First-principles data

[PET-OMat-S (machine-learned potential)] SrMn2P2 (space group P-3m1), on the lattice of CaMn2P2 (remark: without LO-TO splitting): highest-frequency Γ mode without LO–TO splitting = 412 cm⁻¹
[r²SCAN] AcKSe2 (space group R-3m, no. 166), same cell size and shape as AcTlSe2 (remark: without LO-TO splitting): highest-frequency Γ mode without LO–TO splitting = 148 cm⁻¹
[PET-OMat-S (machine-learned potential)] Sr3Ca3Pt3Ag2Au (space group C2, no. 5), -1.2% (100) biaxial strain (remark: without LO-TO splitting): highest-frequency Γ mode without LO–TO splitting = 184 cm⁻¹
[PET-OMat-S (machine-learned potential)] ordered HgS0.25Te0.75 (space group R3m, no. 160) (remark: without LO-TO splitting): highest-frequency Γ mode without LO–TO splitting = 222 cm⁻¹
[PBEsol] MgCd2Zn2S5 (space group Imm2, no. 44), -0.5% (001) biaxial strain (remark: without LO-TO splitting): highest-frequency Γ mode without LO–TO splitting = 387 cm⁻¹
[r²SCAN] MgCu2SnSe3Te (space group Cm, no. 8) (remark: without LO-TO splitting): highest-frequency Γ mode without LO–TO splitting = 289 cm⁻¹
[r²SCAN+rVV10] Ti3S2Se3Te (space group P3m1, no. 156) (remark: without LO-TO splitting): highest-frequency Γ mode without LO–TO splitting = 357 cm⁻¹
[r²SCAN+D3(BJ)] Mg3HgS2Se2 (space group R3m, no. 160) (remark: without LO-TO splitting): highest-frequency Γ mode without LO–TO splitting = 380 cm⁻¹
[PBEsol] Ba2CaZnC4O12 (space group Pm, no. 6) (remark: without LO-TO splitting): highest-frequency Γ mode without LO–TO splitting = 1561 cm⁻¹
[EAM (force field)] MoNi5 (space group Cmmm), at 2 GPa (remark: without LO-TO splitting): highest-frequency Γ mode without LO–TO splitting = 317 cm⁻¹
[Tersoff (force field)] zinc-blende gallium nitride (space group F-43m, no. 216), under an applied pressure of 8 GPa (remark: without LO-TO splitting): highest-frequency Γ mode without LO–TO splitting = 829 cm⁻¹; vs expt.: GaN (F-43m) at ambient pressure: highest zone-centre phonon = 552 cm⁻¹
[PET-MAD-S 1.6 (machine-learned potential)] Mg2CuSn (space group P4/mmm, no. 123) (remark: without LO-TO splitting): highest-frequency Γ mode without LO–TO splitting = 255 cm⁻¹
[MACE-MPA-0 (machine-learned potential)] MAX-phase Ti2AlN, +2% strain applied along the [1-100] axis (remark: without LO-TO splitting): highest-frequency Γ mode without LO–TO splitting = 510 cm⁻¹
[r²SCAN] Nb2Sn (space group Cmmm, no. 65), same cell size and shape as Hf2Sn (remark: without LO-TO splitting): highest-frequency Γ mode without LO–TO splitting = 192 cm⁻¹
[PBEsol] Pb5SnS4Se2 (space group P-3m1, no. 164), (11-20) plane strained biaxially by +2.4%, remaining dimensions unchanged (remark: without LO-TO splitting): highest-frequency Γ mode without LO–TO splitting = 214 cm⁻¹
[r²SCAN] NiAs-type NbS (space group P63/mmc) (remark: without LO-TO splitting): highest-frequency Γ mode without LO–TO splitting = 379 cm⁻¹
[r²SCAN] Ba2SeH2 (space group P-3m1, no. 164), under an applied pressure of 4 GPa (remark: without LO-TO splitting): highest-frequency Γ mode without LO–TO splitting = 829 cm⁻¹
[HSE06] MgYAu2Zn2 (space group P-3m1, no. 164) (remark: without LO-TO splitting): highest-frequency Γ mode without LO–TO splitting = 235 cm⁻¹
[PBEsol] RuRhPtAl3 (space group Amm2, no. 38), +3% (001) biaxial strain (remark: without LO-TO splitting): highest-frequency Γ mode without LO–TO splitting = 351 cm⁻¹
[PBEsol] ST12 germanium, (001) plane strained biaxially by +3%, remaining dimensions unchanged (remark: without LO-TO splitting): highest-frequency Γ mode without LO–TO splitting = 261 cm⁻¹; vs expt.: unstrained Ge (diamond cubic, Fd-3m): highest zone-centre phonon = 300.5 cm⁻¹ (300 K, micro-Raman spectroscopy)
[PBEsol] NbZnCu4 (space group F-43m) (remark: without LO-TO splitting): highest-frequency Γ mode without LO–TO splitting = 380 cm⁻¹
[PET-MAD-S 1.6 (machine-learned potential)] Ni2B (space group I4/mcm), at 6 GPa (remark: without LO-TO splitting): highest-frequency Γ mode without LO–TO splitting = 507 cm⁻¹
[PET-OMat-S (machine-learned potential)] Hf4NbVC6 (space group C2/m, no. 12) (remark: without LO-TO splitting): highest-frequency Γ mode without LO–TO splitting = 704 cm⁻¹
[PBEsol] Hf2Zr3NbN6 (space group P-62m) (remark: without LO-TO splitting): highest-frequency Γ mode without LO–TO splitting = 655 cm⁻¹